Formula & Symmetry & Case & experiment & Functional & Remark & Result \\
\hline
PbS2 & P-3m1 & - & - & r2SCAN+rVV10 & - & net moment 0.00 μB per atom \\
Cs₄Cu₆O₅ & P6̄2c, No. 190 & temperature: 300 & - & r2SCAN+U & - & lattice thermal conductivity in its best direction at 300 K by the Boltzmann equation in r2SCAN+U 0.43 W/(m K); mean lattice thermal conductivity with one isotope of each element at 300 K by the Boltzmann equation in r2SCAN+U 0.35 W/(m K); share of the heat-carrying phonons' scattering that is by four-phonon collisions at 300 K by the Boltzmann equation in r2SCAN+U 24.9 %; free path beyond which half of the heat is carried at 300 K by the Boltzmann equation in r2SCAN+U 1.6 nm; lattice thermal conductivity along a at 300 K by the Boltzmann equation in r2SCAN+U 0.31 W/(m K); lattice thermal conductivity along b at 300 K by the Boltzmann equation in r2SCAN+U 0.31 W/(m K) \\
NiZr(BO₃)₂ & R3̄, No. 148 & - & - & r2SCAN, Reuss's bound at 300 K & - & Reuss bulk modulus at 300 K by r2SCAN 160.0 GPa \\
CsCl-type HfRu & - & - & volume 16.77 Å³/atom (diffraction) & DFT-r2SCAN & - & volume 16.9 Å³ per atom \\
BaLaZrTiN₄ & P4mm, No. 99 & - & - & r2SCAN+rVV10, for the best-conducting or the mean polarisation & above a zero of ε1 at 0.75 eV that is too damped to count & energy of the lowest plasmon for the best-conducting or the mean polarisation 1.57 eV \\
PHF4 & P21/c & - & - & r2SCAN+rVV10 & - & energy of formation -2.28 eV per atom \\
Ti2NbO5N & P21/c & - & - & DFT-r2SCAN & - & shear modulus 105 GPa; Young's modulus 271 GPa \\
(112̄4)-oriented TiBeGe surface & P6₃/mmc, No. 194 & - & - & DFT-r2SCAN & - & work function 4.42 eV \\
Sc₃HfN₃ & I4̄3m, No. 217 & - & - & DFT-r2SCAN & - & shear modulus 118 GPa; Young's modulus 286 GPa \\
lithium metaborate (LiBO₂) & Pca2₁, No. 29 & - & LiBO2 (P21/c): density 2.223 g/cm³ (298 K) & DFT-r2SCAN & - & density 2.89 g/cm³; energy above competing phases -25 meV/atom; cohesive energy 5.92 eV/atom \\
Zr₁₁Sn₂Te₃ & F222, No. 22 & - & - & r2SCAN+rVV10 & - & net moment 0.00 μB per atom \\
Pt₂SnBi & P6̄m2, No. 187 & - & - & DFT-r2SCAN & - & resistivity at 300 K 13.0 μΩ cm \\
Mn2FeO3 & C2/m & - & - & r2SCAN+U & - & largest atomic moment 4.22 μB; magnetisation 0.00 T; lead of parallel spins over the best other order -69 meV per magnetic atom \\
RhIr3S6 & R3 & temperature: 300 & - & Boltzmann equation in the hybrid HSE06 & - & mean lattice thermal conductivity at 300 K by the Boltzmann equation in HSE06 34.21 W/(m K); lattice thermal conductivity in its worst direction at 300 K by the Boltzmann equation in HSE06 33.46 W/(m K); ratio of the best direction's lattice thermal conductivity to the worst's at 300 K by the Boltzmann equation in HSE06 1.07; mean width of the phonons, as a share of their frequency, at 300 K by the Boltzmann equation in HSE06 0.25 %; share of the lattice thermal conductivity that is tunnelling between modes at 300 K by the Boltzmann equation in HSE06 0.20 % \\
BeSiO₃ & Ibam, No. 72 & - & - & DFT-HSE06 & - & computed least direct gap 7.70 eV; density 2.66 g/cm³; energy above competing phases 24 meV/atom \\
Zr₃Ta₂Ge₃ & P6₃/mcm, No. 193 & - & - & DFT-r2SCAN & - & density 9.60 g/cm³; energy above competing phases 34 meV/atom; cohesive energy 6.30 eV/atom; states at Fermi level 0.54 per eV per atom \\
LiNbO3-type zinc metastannate & - & carriers: electrons & - & a model fitted to full electron-phonon transport (PBEsol, on bands fitted to HSE06's) & - & best power factor with electrons, as a mean over directions, by a model fitted to full matrix elements 3.3 μW/(cm K²) \\
(1 0 2)-oriented MnCo₃ surface & P4/mmm, No. 123 & - & - & DFT-r2SCAN & - & surface energy 2.40 J/m² \\
CaFe₃NiSb₁₂ & R3̄, No. 148 & temperature: 300 & - & Boltzmann equation in PET-MAD, on a structure that the potential relaxed and DFT didn't & - & mean lattice thermal conductivity at 300 K by the Boltzmann equation in a learned potential 4.25 W/(m K); lattice thermal conductivity in its best direction at 300 K by the Boltzmann equation in a learned potential 5.00 W/(m K); lattice thermal conductivity in its worst direction at 300 K by the Boltzmann equation in a learned potential 3.87 W/(m K); ratio of the best direction's lattice thermal conductivity to the worst's at 300 K by the Boltzmann equation in a learned potential 1.29; mean lattice thermal conductivity with one isotope of each element at 300 K by the Boltzmann equation in a learned potential 4.27 W/(m K); mean width of the phonons, as a share of their frequency, at 300 K by the Boltzmann equation in a learned potential 1.30 % \\
Nb₅Se₄ & I4/m, No. 87 & - & - & DFT-r2SCAN & - & volume 18.9 Å³ per atom \\
MgZr₂N₃ & P3̄m1, No. 164 & spin-orbit: if heavy & - & phonons alone in r2SCAN, at 300 K & - & phonon-limited resistivity at 300 K in r2SCAN, with any correction for spin-orbit coupling 64.67 μΩ cm; mean free path of electrons at 300 K in r2SCAN, with any correction for spin-orbit coupling 2.9 nm \\
Zn₂FeF₆ & C2/m, No. 12 & temperature: 300 & - & Boltzmann equation in r2SCAN+U & - & mean width of the phonons, as a share of their frequency, in r2SCAN+U at 300 K 4.0 %; share of the lattice thermal conductivity that is tunnelling between modes at 300 K by the Boltzmann equation in r2SCAN+U 10.39 % \\
Pb₃As₂ & R3̄m, No. 166 & - & - & vdW-DF3-opt2 & - & net moment 0.00 μB per atom \\
MgBeBN & P3̄m1, No. 164 & - & - & DFT-r2SCAN & - & density 2.89 g/cm³; energy above competing phases 27 meV/atom; cohesive energy 4.92 eV/atom; states at Fermi level 0.08 per eV per atom \\
Cu₃PaSe₄ & P4̄3m, No. 215 & - & - & DFT-HSE06 & - & energy of formation -0.62 eV per atom \\
Sc₁₇Ti₁₈N₃₆ & I4̄m2, No. 119 & - & - & DFT-PBEsol & - & volume 10.2 Å³ per atom \\
La7ScMo6O30 & R-3 & - & - & r2SCAN+U & - & volume 13.1 Å³ per atom \\
TiGeO₄ & Cmmm, No. 65 & - & - & r2SCAN+rVV10 & - & computed band gap 1.71 eV \\
(101̄1)-oriented Pb₃Bi₄O₉ surface & R3, No. 146 & - & - & DFT-r2SCAN & may be polar & surface energy 0.27 J/m² \\
LiZnTiWO₆ & R3, No. 146 & - & - & r2SCAN+rVV10 & - & shear modulus 96 GPa; Young's modulus 246 GPa \\
NiSi3P4 & I-42m & - & thermal conductivity 10 W/(m K) (polycrystal, 300 K, PPMS thermal transport option) & DFT-r2SCAN & - & lattice thermal conductivity along a at 300 K by the Boltzmann equation in r2SCAN 48.62 W/(m K); lattice thermal conductivity along b at 300 K by the Boltzmann equation in r2SCAN 48.62 W/(m K); lattice thermal conductivity along c at 300 K by the Boltzmann equation in r2SCAN 41.94 W/(m K); free path beyond which half of the heat is carried at 300 K by the Boltzmann equation in r2SCAN 228.2 nm; mean lattice thermal conductivity with one isotope of each element at 300 K by the Boltzmann equation in r2SCAN 48.30 W/(m K); share of the heat-carrying phonons' scattering that is by four-phonon collisions at 300 K by the Boltzmann equation in r2SCAN 4.5 % \\
Tl₂GaTi(AsO₄)₃ & P2₁3, No. 198 & - & - & DFT-r2SCAN & - & energy of formation -1.72 eV per atom \\